{"formula": "Pb4TeSe3", "sg": "Pm-3m", "xc": "DFT-PBEsol", "V/N [Å^3/atom]": 30}
{"formula": "MoPt2-type Pt2V", "sg": "Immm", "xc": "MEAM (force field)", "V/N [Å^3/atom]": 14, "measured": "volume = 14.39 Å³/atom (diffraction)"}
{"formula": "GaInSe2", "sg": "P3m1", "xc": "PBE+D3(BJ)", "V/N [Å^3/atom]": 27}
{"formula": "GaInN6Sc4", "sg": "Cmmm", "xc": "DFT-PBEsol", "V/N [Å^3/atom]": 11}